Q: What does rev-vdW-DF2 give for orthorhombic Ga3AlB2N6 [Amm2]?
A: The cell length a is 6.828 Å, the cell parameter along the b axis is 2.990 Å, the unit-cell parameter c is 15.72 Å, the ρ is 3.537 g/cc and the avg. NN distance rNN is 1.670 Å.

Task: estimate the DFT (PBE) result for rhombohedral Mn3CoSi4 [R3] (-2% uniaxial strain along [0001]).
Answer: magnetic moment per atom 0.22 μB/atom

When Ga4PAs3 (alloy, F-43m) is measured, the band gap is 1.72 eV (film, photoluminescence).
Task: estimate the PBE0 result for Ga4PAs3 [Pmm2].
Answer: calculated smallest direct gap 2.399 eV

Q: What does PET-MAD-S 1.6 (machine-learned potential) give for cubic La3Pt3As4 [I-43d] (remark: without LO-TO splitting)?
A: The highest-frequency Γ mode without LO–TO splitting is 170 cm-1.

Task: estimate the DFT (r2SCAN) result for CoPtNi2Si4 [Pm] (+1% uniaxial strain along [001]).
Answer: maximum distance from Ni to its first-shell neighbors 2.798 Å and mean strain normal to the load axis -0.294 %

Q: What does PBE+D3(BJ) give for a sheet of PtSeTe (+0.5% biaxial strain in its plane)?
A: The avg. NN distance rNN is 2.613 Å, the thickness between the outermost atoms is 12.67 Å, the shortest bond length from Pt to its first coordination sphere is 2.592 Å and the maximum distance from Pt to its first-shell neighbors is 2.651 Å.

Q: What does PBE+D3(BJ) give for trigonal TiS2 [P-3m1] (+3% biaxial strain in the (0001) plane, other dimensions held) (remark: without LO-TO splitting)?
A: The highest-frequency Γ mode without LO–TO splitting is 353 cm-1.

Task: estimate the DFT (PBEsol) result for cubic Sb [Pm-3m] (at 3 GPa) (remark: doubtful).
Answer: D(E) averaged from about 0.2 eV below to about 0.2 eV above EF 0.465 states/eV per atom

Task: estimate the CHGNet 0.3.0 (machine-learned potential) result for tetragonal Sr2TiMoO6 [I4/m] (-4.5% uniaxial strain along [100]).
Answer: E_strained − E_unstrained 9.471 meV per atom and stress along the uniaxial loading direction (positive for tension) -5.772 GPa

Task: estimate the SevenNet-0 (machine-learned potential) result for tetragonal TiMn4Al8 [I4/mmm] (+4.5% shear strain between [110] and [001]).
Answer: E_strained − E_unstrained 3.422 meV per atom and shear stress τ 1.612 GPa

Q: What does DFT (r2SCAN) give for PtMnSi [F-43m] (remark: without LO-TO splitting)?
A: The highest-frequency Γ mode without LO–TO splitting is 249 cm-1.

Task: estimate the Tersoff (force field) result for monoclinic Ge2Si [C2/m] (+1% biaxial strain in the (010) plane).
Answer: volume 22.0 Å³ per atom

When unstrained AgAl (R-3m) is measured, the volume is 17.18 Å³/atom (diffraction).
Q: What does DFT (PBEsol) give for hexagonal AgAl [P-6m2] (+2.4% biaxial strain in the (0001) plane)?
A: The volume is 16.7 Å³ per atom.

As measured, Mo0.25W0.75S2 (alloy, P63/mmc) has an optical gap of 1.9 eV (1 layer, reflectance contrast at room temperature).
Q: What does GW (G₀W₀@PBEsol) give for hexagonal W3MoS8 [P-6m2] (at 6 GPa)?
A: The calculated bandgap energy is 0.88 eV.

Task: estimate the RPBE result for rock salt HfN.
Answer: D(E) averaged from about 0.2 eV below to about 0.2 eV above EF 0.320 states/eV per atom and ⟨vF⟩ 10.41 10⁵ m/s

Q: What does PBE+D3(BJ) give for hexagonal AlS [P63mc] (on the lattice of GaS)?
A: The avg. NN distance rNN is 2.322 Å and the mean Al-site bond distance (CN = 4) is 2.383 Å.